DFT results

Mg₄GeSnO₈ in P2/m was studied in DFT-PBEsol, where its aggregate shear-wave velocity VS equals 4.380 km/s and its Debye temperature from elastic constants equals 661.3 K.
Experimentally, Mg2SnO4 (spinel, Fd-3m) has a transverse speed of sound of 3.91 km/s (polycrystal). Mg₂SnO₄ (magnesium orthostannate) in Pbam was studied in DFT-r2SCAN, where its aggregate shear-wave velocity VS equals 4.263 km/s and its Debye temperature from elastic constants equals 631.6 K.
InAl2As3 in P3m1 was studied in DFT-PBE, where its aggregate shear-wave velocity VS equals 2.845 km/s and its Debye temperature from elastic constants equals 319.2 K.
CrN (chromium nitride) in I4/mmm was studied in DFT-r2SCAN, where its aggregate shear-wave velocity VS equals 5.610 km/s and its Debye temperature from elastic constants equals 889.3 K.
Measurements on RbI (Fm-3m) find a transverse speed of sound of 1.198 km/s (298 K) and a Debye temperature of 108 K (from elastic constants, ultrasonic elastic constants at low temperature). Within MS2, CsCl-type rubidium iodide in Pm-3m (remark: doubtful: the smearing may have much effect on the result) is found to have an aggregate shear-wave velocity VS of 1.227 km/s and a Debye temperature from elastic constants of 116.0 K.
Within DFT-PBEsol, Al2SbAs in P-4m2 is found to have an aggregate shear-wave velocity VS of 2.880 km/s and a Debye temperature from elastic constants of 322.1 K.
When GaAs (F-43m) is measured, the transverse speed of sound is 3.35 km/s (300 K). When GaAs (zincblende, F-43m) is measured, the Debye temperature is 344 K (300 K). wurtzite gallium arsenide in P6₃mc was studied in DFT-r2SCAN, where its aggregate shear-wave velocity VS equals 2.976 km/s and its Debye temperature from elastic constants equals 346.5 K.
Hg₂SSe in R-3m was studied in DFT-PBEsol, where its aggregate shear-wave velocity VS equals 1.657 km/s and its Debye temperature from elastic constants equals 199.6 K.
LiPSe2 in P4/mmm was studied in DFT-PBE, where its aggregate shear-wave velocity VS equals 2.832 km/s and its Debye temperature from elastic constants equals 355.8 K.
When BaSnO3 (Pm-3m) is measured, the transverse speed of sound is 3333 m/s (cubic perovskite) and the Debye temperature is 522 K (cubic, ceramic, from elastic constants, about 95% dense, ultrasonic pulse-echo). Within DFT-r2SCAN, cubic barium stannate in Pm-3m is found to have an aggregate shear-wave velocity VS of 3.787 km/s and a Debye temperature from elastic constants of 516.5 K.
Al₄PAs₃ in R3m was studied in DFT-PBE, where its aggregate shear-wave velocity VS equals 3.546 km/s and its Debye temperature from elastic constants equals 413.3 K.
Within r2SCAN+D3(BJ)-ATM, Al3AsSb2 in P3m1 is found to have an aggregate shear-wave velocity VS of 2.912 km/s and a Debye temperature from elastic constants of 321.8 K.
Ge₂CO₆ in C2 was studied in DFT-r2SCAN, where its aggregate shear-wave velocity VS equals 3.250 km/s and its Debye temperature from elastic constants equals 482.7 K.
GaBP₂ in R3m was studied in vdW-DF-C09, where its aggregate shear-wave velocity VS equals 4.595 km/s and its Debye temperature from elastic constants equals 599.8 K.
Within PBE+U+D4, CuAuCs₂O₂ in C2/m is found to have an aggregate shear-wave velocity VS of 1.050 km/s and a Debye temperature from elastic constants of 115.3 K.
Within DFT-PBEsol, TiVGe2 in Pmmm is found to have an aggregate shear-wave velocity VS of 2.996 km/s and a Debye temperature from elastic constants of 407.2 K.